{"compound": "tetragonal dizirconium carbide", "space_group": "P42/mnm, No. 136", "method": "AM05+SOC", "density of states within about 0.2 eV of the Fermi level [states/eV per atom]": 0.736}
{"compound": "tetragonal Fe2Ni3Au", "space_group": "P4/mmm, No. 123", "system": "at the lattice parameters of Fe2Ni3Cu", "method": "rev-vdW-DF2", "density of states within about 0.2 eV of the Fermi level [states/eV per atom]": 0.725, "spin polarisation near the Fermi level [%]": -31.25, "largest spin moment on one atom [μB]": 2.419}
{"compound": "tetragonal MgAg2Cu", "space_group": "I4/mmm, No. 139", "system": "under biaxial strain of +2.4% in the (110) plane", "method": "DFT (PBEsol)", "density of states within about 0.2 eV of the Fermi level [states/eV per atom]": 0.299, "mean Fermi velocity [10⁵ m/s]": 11.95, "mean in-plane stress, positive in tension [GPa]": 3.732}
{"compound": "tetragonal BaZnSi3", "space_group": "I4mm, No. 107", "system": "at the lattice parameters of BaZnAl3", "method": "hybrid DFT (HSE06)", "density of states within about 0.2 eV of the Fermi level [states/eV per atom]": 0.403}
{"compound": "hexagonal NbNi2", "space_group": "P6/mmm, No. 191", "method": "LAK", "density of states within about 0.2 eV of the Fermi level [states/eV per atom]": 1.332, "mean Fermi velocity [10⁵ m/s]": 3.302}
{"compound": "hexagonal PtZnAg2", "space_group": "P-6m2, No. 187", "system": "at the lattice parameters of PtAuAg2", "method": "DFT (PBEsol)", "density of states within about 0.2 eV of the Fermi level [states/eV per atom]": 0.371, "Drude plasma energy (mean over directions) [eV]": 6.930, "Drude plasma energy (in the basal plane) [eV]": 7.610, "Drude plasma energy (along c) [eV]": 5.314, "resistivity times mean free path, ρλ (mean over directions) [10⁻¹⁶ Ω m²]": 9.622, "resistivity times mean free path, ρλ (in the basal plane) [10⁻¹⁶ Ω m²]": 7.996}
{"compound": "trigonal VWCN", "space_group": "P3m1, No. 156", "system": "uniaxial strain ∥ [11-20]: +1.6%, transverse dimensions constant", "method": "r²SCAN+SOC", "density of states within about 0.2 eV of the Fermi level [states/eV per atom]": 0.183, "mean Fermi velocity [10⁵ m/s]": 2.652, "energy relative to the unstrained cell [meV/atom]": 5.049, "uniaxial stress, positive in tension [GPa]": 10.36}
{"compound": "Y2NiZnC", "space_group": "P4/mmm", "method": "optB86b-vdW", "density of states within about 0.2 eV of the Fermi level [states/eV per atom]": 0.821}
{"compound": "tetragonal HfTi3Pd2", "space_group": "P4mm, No. 99", "method": "DFT (PBEsol)", "density of states within about 0.2 eV of the Fermi level [states/eV per atom]": 0.659, "shear modulus (Hill average) [GPa]": 61.41, "Young's modulus (Hill average) [GPa]": 162.5, "elastic constant C11 [GPa]": 232.5, "elastic constant C12 [GPa]": 102.7, "elastic constant C13 [GPa]": 132.2}
{"compound": "tetragonal SrYSn4", "space_group": "I-4m2, No. 119", "method": "DFT (r2SCAN)", "density of states within about 0.2 eV of the Fermi level [states/eV per atom]": 0.400}
{"compound": "cubic NiIn2", "space_group": "Fm-3m, No. 225", "system": "under biaxial strain of +2% in the (001) plane", "method": "r²SCAN+rVV10", "density of states within about 0.2 eV of the Fermi level [states/eV per atom]": 0.434, "mean Fermi velocity [10⁵ m/s]": 9.876, "energy relative to the unstrained cell [meV/atom]": 8.076, "mean in-plane stress, positive in tension [GPa]": 3.231}
{"compound": "tetragonal RuMo5Al2", "space_group": "P-4m2, No. 115", "method": "r²SCAN+D3(BJ)+SOC", "density of states within about 0.2 eV of the Fermi level [states/eV per atom]": 0.547}
{"compound": "tetragonal Mo2Ru3Al", "space_group": "P4/mmm, No. 123", "method": "MS2", "density of states within about 0.2 eV of the Fermi level [states/eV per atom]": 0.868}
{"compound": "TaCoRh", "space_group": "C2/m", "system": "-1.5% biaxial strain in the (001) plane", "method": "DFT (LDA)", "density of states within about 0.2 eV of the Fermi level [states/eV per atom]": 0.731, "energy relative to the unstrained cell [meV/atom]": 9.489, "mean in-plane stress, positive in tension [GPa]": -7.775}
{"compound": "orthorhombic CuZnSb", "space_group": "Cmcm, No. 63", "method": "rVV10", "remark": "doubtful", "density of states within about 0.2 eV of the Fermi level [states/eV per atom]": 0.309}
{"compound": "tetragonal YPtP2", "space_group": "I-4m2, No. 119", "method": "DFT (PBEsol)", "density of states within about 0.2 eV of the Fermi level [states/eV per atom]": 0.292, "mean Fermi velocity [10⁵ m/s]": 6.697, "shear modulus (Hill average) [GPa]": 66.92, "Young's modulus (Hill average) [GPa]": 172.5, "elastic constant C11 [GPa]": 183.4, "elastic constant C12 [GPa]": 97.32}
{"compound": "Ba2Fe2Rh2SbAs3", "space_group": "C2", "method": "DFT (r2SCAN)", "density of states within about 0.2 eV of the Fermi level [states/eV per atom]": 0.492}
{"compound": "hexagonal Hf2TiMnAl3", "space_group": "P6mm, No. 183", "system": "+2% uniaxial strain parallel to [11-20]", "method": "WC", "density of states within about 0.2 eV of the Fermi level [states/eV per atom]": 0.778, "spin polarisation near the Fermi level [%]": 27.47, "largest spin moment on one atom [μB]": 2.456}
{"compound": "body-centered tetragonal indium", "system": "+2% uniaxial strain parallel to [001]", "method": "DFT (r2SCAN)", "density of states within about 0.2 eV of the Fermi level [states/eV per atom]": 0.402, "mean Fermi velocity [10⁵ m/s]": 16.40, "Drude plasma energy (mean over directions) [eV]": 10.66, "Drude plasma energy (in the basal plane) [eV]": 10.50, "Drude plasma energy (along c) [eV]": 10.96, "resistivity times mean free path, ρλ (mean over directions) [10⁻¹⁶ Ω m²]": 7.396, "observed": "unstrained In (I4/mmm): plasma energy 10.9 eV (unrestricted Drude plus two-Lorentz fit)"}
{"compound": "rhombohedral LaCuSi2", "space_group": "R-3m, No. 166", "method": "DFT (PBEsol)", "density of states within about 0.2 eV of the Fermi level [states/eV per atom]": 0.283, "mean Fermi velocity [10⁵ m/s]": 4.981, "shear modulus (Hill average) [GPa]": 43.74, "Young's modulus (Hill average) [GPa]": 114.7, "elastic constant C11 [GPa]": 162.5, "elastic constant C12 [GPa]": 78.61}
{"compound": "hexagonal RuRh3", "space_group": "P-6m2, No. 187", "method": "DFT (PBEsol)", "density of states within about 0.2 eV of the Fermi level [states/eV per atom]": 1.350, "mean Fermi velocity [10⁵ m/s]": 4.021, "shear modulus (Hill average) [GPa]": 132.3, "Young's modulus (Hill average) [GPa]": 346.8, "elastic constant C11 [GPa]": 528.8, "elastic constant C12 [GPa]": 190.2}
{"compound": "tetragonal SrHg2In2", "space_group": "I4/mmm, No. 139", "system": "at the lattice parameters of SrHg2Al2", "method": "MS-PBEl", "density of states within about 0.2 eV of the Fermi level [states/eV per atom]": 0.326}
{"compound": "VSTe", "space_group": "P3m1", "method": "DFT (LDA)", "density of states within about 0.2 eV of the Fermi level [states/eV per atom]": 0.882, "spin polarisation near the Fermi level [%]": 59.18, "largest spin moment on one atom [μB]": 1.068}
{"compound": "cubic W3Ti", "space_group": "Pm-3n, No. 223", "method": "MS-B86bl", "density of states within about 0.2 eV of the Fermi level [states/eV per atom]": 1.018}
{"compound": "tetragonal Nb2Si", "space_group": "I4/mcm, No. 140", "method": "DFT (LDA)", "density of states within about 0.2 eV of the Fermi level [states/eV per atom]": 0.697}
{"compound": "orthorhombic Ir2PtNi", "space_group": "Pmmm, No. 47", "method": "DFT (PBEsol)", "density of states within about 0.2 eV of the Fermi level [states/eV per atom]": 1.283, "mean Fermi velocity [10⁵ m/s]": 3.009, "shear modulus (Hill average) [GPa]": 140.8, "Young's modulus (Hill average) [GPa]": 368.8, "Poisson's ratio (Hill average)": 0.310, "longitudinal speed of sound in a polycrystal [km/s]": 5.099}
{"compound": "CaAu2Si2", "space_group": "I4/mmm", "method": "DFT (PBEsol)", "density of states within about 0.2 eV of the Fermi level [states/eV per atom]": 0.276, "Drude plasma energy (mean over directions) [eV]": 5.607, "Drude plasma energy (in the basal plane) [eV]": 5.357, "Drude plasma energy (along c) [eV]": 6.076, "resistivity times mean free path, ρλ (mean over directions) [10⁻¹⁶ Ω m²]": 14.59, "resistivity times mean free path, ρλ (in the basal plane) [10⁻¹⁶ Ω m²]": 15.86}
{"compound": "monoclinic Sn3SiGe4", "space_group": "Cm, No. 8", "system": "under 2 GPa", "method": "DFT (PBEsol)", "density of states within about 0.2 eV of the Fermi level [states/eV per atom]": 0.118}
{"compound": "cubic WRu2Zn", "space_group": "Fm-3m, No. 225", "system": "under 2.5 GPa", "method": "WC", "density of states within about 0.2 eV of the Fermi level [states/eV per atom]": 0.155, "mean Fermi velocity [10⁵ m/s]": 5.188}
{"compound": "orthorhombic Mn2B2Si", "space_group": "Cmmm, No. 65", "method": "DFT (r2SCAN)", "density of states within about 0.2 eV of the Fermi level [states/eV per atom]": 0.342}
{"compound": "half-Heusler MgNiSb", "method": "WC", "density of states within about 0.2 eV of the Fermi level [states/eV per atom]": 0.481, "mean Fermi velocity [10⁵ m/s]": 6.756}
{"compound": "trigonal YGa3Al2", "space_group": "P-3m1, No. 164", "method": "WC", "density of states within about 0.2 eV of the Fermi level [states/eV per atom]": 0.208}